scandium aluminate (space group P3m1, trigonal), at 10 GPa by MS2 → calculated band-gap energy 4.5 eV
AlGa<sub>2</sub>P<sub>3</sub> (space group I-4m2, tetragonal), +3% biaxial strain in the (001) plane by GW (G₀W₀@PBE) → calculated band-gap energy 1.8 eV
ordered MoS<sub>1.5</sub>Se<sub>0.5</sub> (space group P3m1, trigonal), -1.5% uniaxial strain along [1-100] by HSEsol → calculated band-gap energy 1.2 eV [measured: MoS1.5Se0.5 (alloy, P63/mmc): optical gap 1.79 eV (1 layer, photoluminescence)]
ordered GeTe<sub>0.25</sub>Se<sub>0.75</sub> (space group R3m, rhombohedral), at 2 GPa by PBEsol → calculated band-gap energy 0.0 eV
gold(I) bromide (space group P4<sub>2</sub>/ncm, tetragonal), +1.2% biaxial strain in the (001) plane by PBE+D3 → calculated band-gap energy 1.5 eV
ordered Sn<sub>0.2</sub>Ge<sub>0.8</sub>Se<sub>0.4</sub>Te<sub>0.6</sub> (space group I4mm, tetragonal) by PBE → calculated band-gap energy 0.3 eV
SrCaZr2O6 (space group Imm2), at 10 GPa by revPBE → calculated band-gap energy 3.9 eV
LaHg<sub>2</sub> (space group P6/mmm, hexagonal), -1% biaxial strain in the (0001) plane by PBEsol → calculated band-gap energy 0.0 eV
scandium tantalate (space group Cmmm, orthorhombic), -2.4% biaxial strain in the (001) plane by PBE → calculated band-gap energy 2.6 eV
VMoS<sub>2</sub>Se<sub>2</sub> (space group P-6m2, hexagonal), +2.4% biaxial strain in the (0001) plane, other dimensions held by PBE+D3(BJ) → calculated band-gap energy 0.0 eV
tungsten disulfide (space group P6<sub>3</sub>/mmc, hexagonal) by GW (G₀W₀@LDA) → calculated band-gap energy 1.3 eV [measured: band gap 1.4 eV (indirect, bulk)]
Co<sub>3</sub>GeSi<sub>2</sub> (space group Cmmm, orthorhombic), +1% biaxial strain in the (010) plane by PBEsol → calculated band-gap energy 0.0 eV
CdI2-type platinum dioxide, +3.6% biaxial strain in the (0001) plane by GW (G₀W₀@PBE) → calculated band-gap energy 2.0 eV [measured: PtO2 (P-3m1): band gap 1.3 eV (film, optical)]
lithium bromide (space group P6<sub>3</sub>/mmc, hexagonal), -3% biaxial strain in the (10-10) plane by GW (G₀W₀@PBE) → calculated band-gap energy 7.1 eV [measured: unstrained LiBr (Fm-3m): band gap 7.6 eV]
ordered Mg<sub>0.5</sub>Cd<sub>0.5</sub>Ga<sub>2</sub>O<sub>4</sub> (space group F-43m, cubic), +2% uniaxial strain along [110] by HSE06@PBE → calculated band-gap energy 3.8 eV
CLYC (CLYC), +2% uniaxial strain along [110], other dimensions held by HSE06 → calculated band-gap energy 6.4 eV [measured: unstrained Cs2LiYCl6 (Fm-3m): band gap 7.5 eV (estimate from optical spectroscopy)]